First-principles data

Compound & Symmetry & System & Functional & Remark & Result & experimental value \\
\hline
GeSi & No. 194 & - & DFT (LDA) & - & bulk modulus 84 GPa & - \\
CdGdHg & No. 194 & - & DFT-PBE & doubtful & density of states within about 0.2 eV of the Fermi level 0.901 states/eV per atom; spin polarisation near the Fermi level -13.23 % & - \\
AlCo$_2$CuO$_4$ & No. 12 & under 3 GPa pressure & DFT-PBE & - & volume 10.2 Å³ per atom & - \\
CoFe & No. 65 & +0.75% [001] uniaxial strain & DFT (LDA) & - & net moment 2.16 μB per atom & unstrained CoFe (CuZn type, Pm-3m): saturation moment per atom = 2.35 μB (0 K, ordered state) \\
rutile MgF2 & P42/mnm & -4.5% uniaxial strain along [100] & DFT-PBEsol & - & volume 10.7 Å³ per atom & unstrained MgF2 (P42/mnm): volume = 10.87 Å³/atom (diffraction) \\
GeO$_4$Sn & No. 5 & - & mBJ & doubtful & hole mass (harmonic mean over directions) 3.661 m_e & - \\
platinum dibismuthide & No. 157 & - & DFT-PBE & - & density 12.49 g/cm³; mean distance to the nearest neighbour 2.817 Å; lattice constant a 6.688 Å; lattice constant c 6.312 Å; shortest distance from Pt to another atom 2.771 Å & a = 6.571, c = 6.159 Å (trigonal layered, single crystal); PtBi2 (pyrite, Pa-3): density = 13.526 g/cm³ (298 K) \\
Al$_2$GaN$_6$Sc$_3$ & No. 38 & under biaxial strain of +2.4% in the (100) plane & LAK & - & calculated band gap 2.15 eV & - \\
AsGaInSb & No. 156 & - & LDA+SOC & - & calculated band gap 0.00 eV & - \\
GaVO2Se2 & P-6m2 & - & PBE+D3(BJ) & - & density 5.746 g/cm³; mean distance to the nearest neighbour 2.377 Å; lattice constant a 2.786 Å; lattice constant c 13.36 Å; mean distance from the Ga site to its 6 nearest neighbours 2.786 Å & - \\
CoNiRuSi$_6$ & No. 44 & under 16 GPa pressure & DFT-PBEsol & - & volume 12.5 Å³ per atom & - \\
La$_2$O$_9$Ti$_3$Y & No. 164 & - & vdW-DF-C09 & - & density of states within about 0.4 eV of the Fermi level 0.407 states/eV per atom & - \\
cubic barium stannate & No. 221 & - & GW (G0W0 from PBE) & - & calculated band gap 2.16 eV & band gap = 3.1 eV (perovskite) \\
C$_4$Fe$_3$Ru & No. 146 & under biaxial strain of -2.25% in the (11-20) plane & DFT-PBE & doubtful: the gap is so narrow that the bands may be inverted & mean electron mass 1.37 electron masses & - \\
Ti2SO & Imm2 & -2% uniaxial strain along [100] & DFT-PBEsol & - & energy relative to the unstrained cell 4.779 meV/atom; uniaxial stress, positive in tension -6.237 GPa & - \\
Fe$_2$MnNb$_2$O$_8$ & No. 15 & - & DFT (r2SCAN) & - & calculated gap between filled and empty bands at the mesh's k-points, which can be wider than the band gap (0 if under 0.1 eV) 0.00 eV & - \\